Calculated properties

Experimentally, unstrained Rb2SiF6 (Fm-3m) has a highest zone-centre phonon of 732 cm⁻¹ (powder, infrared absorption in Nujol mull). When cubic Rb2SiF6 (+0.5% uniaxial deformation along [001]) is calculated with r²SCAN (remark: without LO-TO splitting), the highest phonon wavenumber at q = 0 (without LO–TO splitting) is 726 cm-1.
When AlBNP (P-6m2) (+1.5% biaxial strain in the (0001) plane) is calculated with PBE+D3(BJ) (remark: without LO-TO splitting), the highest phonon wavenumber at q = 0 (without LO–TO splitting) is 967 cm-1.